First-principles data

ZnO (wurtzite), Cd content 25% of cation sites, (0001) film, -2% biaxial strain, one Zn36Cd12O48 SQS by r2SCAN+rVV10 (remark: not checked against measurements) → cell parameter a 3.253 Å, c-axis lattice constant 5.427 Å
polar orthorhombic ZrO2 (space group Pca2_1) with 12.5% of the cations replaced by Lu and 12.5% by Nb, zero external stress, random alloy modelled by one Zr24Lu4Nb4O64 SQS by HSE06 (remark: not checked against measurements) → cell parameter a 5.280 Å, lattice parameter b 5.059 Å, c-axis lattice constant 5.091 Å
zinc blende AlN, under no external stress by LDA → cell parameter a 4.342 Å
Al0.75Sc0.25N (wurtzite), B content 8.33% of cation sites, (0001) film, +2% biaxial strain, one Al32Sc12B4N48 SQS by LDA (remark: not checked against measurements) → cell parameter a 3.250 Å, c-axis lattice constant 4.781 Å
SiO2 (silicon(IV) oxide) (space group #152), alpha-quartz phase by r2SCAN → unit-cell edge length a 4.915 Å, c lattice constant 5.412 Å
rutile TiO2 with 1 Ti replaced by La and 1 O by F in a supercell of 8 formula units, most stable ordering identified (P1), optimized at zero stress, undistorted rutile axes labeled so that a ≤ b by PBEsol (remark: not checked against measurements; the rutile cell is partly reconstructed) → lattice parameter along the a axis 4.961 Å, b 4.990 Å, c lattice parameter 2.960 Å, formula-unit volume 36.08 Å3, max(abs(α − 90°), abs(β − 90°), abs(γ − 90°)) 10.0 °
layered hexagonal (held flat) GaN with Sc on 41.7% of the cation sites, with the dopants filling whole columns along c, stress-free, Ga28Sc20N48 cell by PBEsol → cell parameter a 3.485 Å, c-axis lattice constant 4.510 Å
wurtzite Al0.75Sc0.25N with Ga on 16.7% of the cation sites, (0001) film at 0% biaxial strain, one quasi-random Al28Sc12Ga8N48 cell by r2SCAN (remark: not checked against measurements) → cell parameter a 3.231 Å, c-axis lattice constant 5.064 Å
layered hexagonal ZnO doped with 58.3 cat% Mg, held flat, zero external stress, random alloy modelled by one Mg28Zn20O48 SQS by r2SCAN (remark: not checked against measurements) → cell parameter a 3.466 Å, c-axis lattice constant 4.273 Å
wurtzite-type GaN containing Hf at 12.5% of cation sites and charge-balancing cation vacancies at 4.17% of cation sites, zero external stress, random alloy modelled by one Ga40Hf6N48 SQS by r2SCAN (remark: not checked against measurements) → cell parameter a 3.244 Å, c-axis lattice constant 5.170 Å
YPdZn (space group #189) by r2SCAN → unit-cell edge length a 7.263 Å, c lattice constant 3.843 Å
anatase TiO2 supercell of 8 formula units with 2 Y and 1 W substituting for Ti, lowest-energy configuration found, zero stress, space group P1, axes of the ideal anatase cell with a ≤ b by PBEsol (remark: not checked against measurements; the anatase cell is partly reconstructed) → lattice parameter along the a axis 3.720 Å, b 3.836 Å, c lattice parameter 10.593 Å, formula-unit volume 37.12 Å3, max(abs(α − 90°), abs(β − 90°), abs(γ − 90°)) 10.4 °
rock salt Al0.75Sc0.25N with Zn on 6.25% of the cation sites and compensating vacancies on 2.08% of the N sites, stress-free, one quasi-random Al33Sc12Zn3N47 cell by r2SCAN+rVV10 (remark: not checked against measurements) → cell parameter a 4.188 Å
polar orthorhombic (Pca21) Hf0.5Zr0.5O2 with La on 6.25% of the cation sites, compensating vacancies on 1.56% of the O sites and uncompensated vacancies on 1.56% of the O sites, stress-free, one quasi-random Hf15Zr15La2O62 cell by HSE06 (remark: not checked against measurements) → cell parameter a 5.283 Å, lattice parameter b 5.066 Å, c-axis lattice constant 5.111 Å
B2 nickel monoaluminide by RPBE → unit-cell edge length a 2.917 Å [experiment: a = 2.881 Å (B2)]
(K, Ta) co-doped Ruddlesden-Popper Sr3Ti2O7 (2 K on Sr sites and 2 Ta on Ti sites per 2 formula units), lowest arrangement found, stress-free, space group C2, the ideal Ruddlesden-Popper cell's axes a ≤ b by PBEsol (remark: not checked against measurements) → lattice parameter along the a axis 3.910 Å, b 3.911 Å, c lattice parameter 20.954 Å, formula-unit volume 160.21 Å3, mean interoctahedral B–X–B bond angle 166.4 °
Al0.67Sc0.33N (wurtzite), Ga content 8.33% of cation sites, (0001) film, +2% biaxial strain, one Al28Sc16Ga4N48 SQS by r2SCAN (remark: not checked against measurements) → cell parameter a 3.334 Å, c-axis lattice constant 4.908 Å
perovskite modification of CdZrO3, relaxed to zero stress, R3c symmetry, referred to the pseudocubic cell with a ≤ b ≤ c by PBEsol → lattice parameter along the a axis 4.008 Å, b 4.008 Å, c lattice parameter 4.008 Å, formula-unit volume 64.20 Å3
CsCl-type LaIn (space group #221) by RPBE (remark: the lattice has imaginary phonons at 295 K in one or more functionals) → unit-cell edge length a 4.008 Å [experiment: a = 3.985 Å (CsCl type, 298 K)]
wurtzite-type Zn0.67Mg0.33O containing Y at 12.5% of cation sites and charge-balancing cation vacancies at 6.25% of cation sites, zero external stress, random alloy modelled by one Zn23Mg16Y6O48 SQS by r2SCAN (remark: not checked against measurements) → cell parameter a 3.346 Å, c-axis lattice constant 5.012 Å
YPtP (space group P-6m2) by r2SCAN → unit-cell edge length a 4.101 Å, c lattice constant 3.920 Å
RP Sr3Ti2O7, (001) film at -2% biaxial strain, space group Ccce, the ideal Ruddlesden-Popper cell's axes a ≤ b by PBEsol (remark: not checked against measurements) → lattice parameter along the a axis 3.809 Å, b 3.809 Å, c lattice parameter 20.573 Å, formula-unit volume 149.21 Å3, mean interoctahedral B–X–B bond angle 171.8 °
LaZn5 (space group #191) by r2SCAN → unit-cell edge length a 5.427 Å, c lattice constant 4.200 Å [experiment: a = 5.43, c = 4.23 Å (Zn5Ca type)]
alpha-MoSi2 (space group I4/mmm) by RPBE → unit-cell edge length a 3.2311 Å, c lattice constant 7.9049 Å [experiment: a = 3.203, c = 7.877 Å (tetragonal)]
ZrO2 (Pca2₁) doped with Te at 6.25% of the cation sublattice, zero external stress, random alloy modelled by one Zr30Te2O64 SQS by HSE06 (remark: not checked against measurements) → cell parameter a 5.292 Å, lattice parameter b 5.074 Å, c-axis lattice constant 5.094 Å
polar orthorhombic ZrO2 (space group Pca2_1) with 3.12% of the cations replaced by Y and 3.12% by Ta, zero external stress, random alloy modelled by one Zr30YTaO64 SQS by LDA (remark: not checked against measurements) → cell parameter a 5.216 Å, lattice parameter b 5.020 Å, c-axis lattice constant 5.035 Å
oxygen-deficient Al-doped rutile TiO2 (2 Ti-site Al and 1 O vacancy in 16 f.u.), film orientation: (101), in-plane lattice: clamped to RuO2, space group: P1, configuration: lowest in energy found, axes: ideal rutile cell by r2SCAN+rVV10 (remark: not checked against measurements; the rutile cell can't hold a distortion that may lower it; for one orientation of the dopants) → lattice parameter along the a axis 4.597 Å, b 4.466 Å, c lattice parameter 2.951 Å, formula-unit volume 30.29 Å3, max(abs(α − 90°), abs(β − 90°), abs(γ − 90°)) 1.0 °
GaN, layered hexagonal, buckling suppressed by constraint, cation-site dopants Ca (16.7%) and Zr (16.7%), zero external stress, random alloy modelled by one Ga32Ca8Zr8N48 SQS by r2SCAN (remark: not checked against measurements) → cell parameter a 3.502 Å, c-axis lattice constant 4.724 Å
layered hexagonal Al0.75Sc0.25N doped with 8.33 cat% La, held flat, zero external stress, random alloy modelled by one Al32Sc12La4N48 SQS by LDA (remark: not checked against measurements) → cell parameter a 3.469 Å, c-axis lattice constant 4.308 Å
PdCd (space group #123) by r2SCAN → unit-cell edge length a 3.0371 Å, c lattice constant 3.6675 Å [experiment: a = 3.032, c = 3.623 Å (296 K, powder XRD)]
rutile TiO2, (101) film clamped to the lattice of SnO2, space group Pc, the ideal rutile cell's axes by PBEsol (remark: not checked against measurements) → lattice parameter along the a axis 4.754 Å, b 4.769 Å, c lattice parameter 2.929 Å, formula-unit volume 33.12 Å3, max(abs(α − 90°), abs(β − 90°), abs(γ − 90°)) 3.9 °
Ge-substituted rutile TiO2 (1 Ge_Ti per 8-f.u. cell), (001)-oriented P1 film, biaxial misfit strain um = +2%, parent rutile cell axes ordered a ≤ b by PBEsol (remark: not checked against measurements) → lattice parameter along the a axis 4.667 Å, b 4.667 Å, c lattice parameter 2.904 Å, formula-unit volume 31.63 Å3, max(abs(α − 90°), abs(β − 90°), abs(γ − 90°)) 0.3 °